First-principles data

Calculations on Ba2HfGeO6 in Fm-3m with DFT (r2SCAN) yield an atomic volume of 13.1 Å^3/atom.
With r2SCAN+rVV10, we obtain for KMn4P3 in P4/mmm an atomic volume of 19.4 Å^3/atom.
Calculations on Fe4CoRhPd2 in I4/mmm with DFT (r2SCAN) yield an atomic volume of 13.2 Å^3/atom.
Calculations on BeSiN2 in Cm with DFT (r2SCAN) yield an atomic volume of 8.4 Å^3/atom. In the lab, BeSiN2 (Pna21) shows a volume of 8.36 Å³/atom (diffraction).
With DFT (r2SCAN), we obtain for fluorite-type PtAl2 an atomic volume of 17.1 Å^3/atom. In experiments on it, the volume is 17.20 Å³/atom (diffraction).
Calculations on CuTaS2 in P63mc with r2SCAN+rVV10 yield an atomic volume of 16.0 Å^3/atom.
With r2SCAN+D4, we obtain for PNH3Cl3 in Pmn2_1 an atomic volume of 18.1 Å^3/atom.
Calculations on Fe2OCl4 in C2/m with DFT (r2SCAN) yield an atomic volume of 27.0 Å^3/atom.